Crystal; Symmetry; System; measured; Method; Remark; ΔHf [eV/atom]
MoAl; P4/nmm; -; -; r²SCAN+SOC; -; -0.25
orthorhombic strontium indium phosphide SrInP; Pnma, orthorhombic; -; -; DFT-LDA; -; -0.83
monoclinic silver tin arsenide AgSn2As3; Cc, monoclinic; -; -; PET-OMat-S (machine-learned potential); -; -0.02
monoclinic copper hafnium selenide Cu2HfSe3; P2_1/m, monoclinic; -; -; DFT-LDA; doubtful: it includes the strain energy of another functional's geometry; -0.69
tetragonal hafnium platinum indium antimonide Hf2Pt2InSb; I-42d, tetragonal; -; -; r²SCAN+D3(BJ); -; -1.03
orthorhombic As2S5; Fdd2, orthorhombic; -; As2S5 (phase not stated): formation enthalpy -35 kcal/mol (298 K); GGA-PBEsol; -; -0.07
monoclinic InSb5Te9; Cm, monoclinic; 2D slab, 1-layer-thick film; -; r²SCAN+D3(BJ); -; -0.11
rhombohedral intermetallic La2Rh3Hg; R-3m, rhombohedral; -; -; r²SCAN+SOC; doubtful: it includes the strain energy of another functional's geometry; -0.64
trigonal intermetallic Co3Ni5Cu2; P3m1, trigonal; -; -; optB86b-vdW; doubtful: it includes the strain energy of another functional's geometry; 0.03
monoclinic intermetallic Co3NiCu10; C2, monoclinic; -; -; GGA-PBEsol; -; 0.12
tetragonal magnesium aluminum tin arsenide MgAl2SnAs4; I-42m, tetragonal; -; -; SevenNet-l3i5+D3(BJ) (machine-learned potential); -; -0.35
monoclinic intermetallic YAu3Ga2; C2/m, monoclinic; -; -; WC; doubtful: it includes the strain energy of another functional's geometry; -0.57
orthorhombic intermetallic TiCo; Pnma, orthorhombic; -; TiCo (Pm-3m): formation enthalpy -82.6 kJ/mol (298 K, direct synthesis calorimetry); r²SCAN; -; -0.25
rhombohedral zinc molybdenum fluoride ZnMoF6; R-3, rhombohedral; -; -; r²SCAN+rVV10; -; -2.67
monoclinic Cs2SeTeS; Cc, monoclinic; -; -; rSCAN; doubtful: it includes the strain energy of another functional's geometry; -0.89
trigonal strontium tin telluride SrSn2Te3; P-3m1, trigonal; -; -; revTPSS; doubtful: it includes the strain energy of another functional's geometry; -0.79
orthorhombic Sn4Cd2Te3S3; Amm2, orthorhombic; -; -; GGA-PBEsol; -; -0.32
rhombohedral cadmium tin oxide CdSnO3; R3c, rhombohedral; -; -; AM05; doubtful: it includes the strain energy of another functional's geometry; -1.37
cubic CoAsS; P2_13, cubic; -; -; GGA-PBEsol; -; -0.57
monoclinic intermetallic PtSn2; P2_1/c, monoclinic; -; -; PET-OMAD-S (machine-learned potential); -; -0.45
tetragonal CsKTaBr4I2; I-4m2, tetragonal; -; -; r²SCAN; -; -1.47
trigonal titanium tantalum niobium carbide Ti2TaNbC2; P3m1, trigonal; -; -; r²SCAN+D3(BJ)+SOC; -; -0.70
tetragonal intermetallic Co2Ni3; I4/mmm, tetragonal; -; -; r²SCAN; doubtful: it includes the strain energy of another functional's geometry; -0.02
Sn6Si3Ge; Imm2; -; -; GGA-PBEsol; -; 0.12